Computed values

formula & space group & system & theory & cell volume per atom [Å³ per atom] & experimental value \\
\hline
Fe2N & P-3m1 & - & PET-OMat-S (machine-learned potential) & 9.5 & Fe2N (P-31m): volume = 9.75 Å³/atom (diffraction) \\
MgCu$_{2}$Sr$_{2}$O$_{2}$Se$_{2}$ & #139 & at 4 GPa & DFT (PBEsol) & 15.6 & - \\
SnGe & #216 & - & PET-OMAD-S (machine-learned potential) & 28.5 & - \\
BaKP & #216 & - & SCAN+rVV10 & 36.5 & - \\
Ti$_{6}$ZrHfGe$_{4}$ & #38 & - & DFT (PBEsol) & 16.6 & - \\
TaMoAsSb & Imm2 & - & DFT (PBEsol) & 18.3 & - \\
C$_{8}$H$_{6}$Br$_{4}$ & #2 & at 8 GPa & r²SCAN+D3(BJ) & 11.0 & C8H6Br4 (P-1) at ambient pressure: volume = 14.70 Å³/atom (100 K, diffraction) \\
C$_{10}$H$_{6}$I$_{2}$N$_{2}$O$_{4}$ & #2 & - & rVV10 & 13.1 & - \\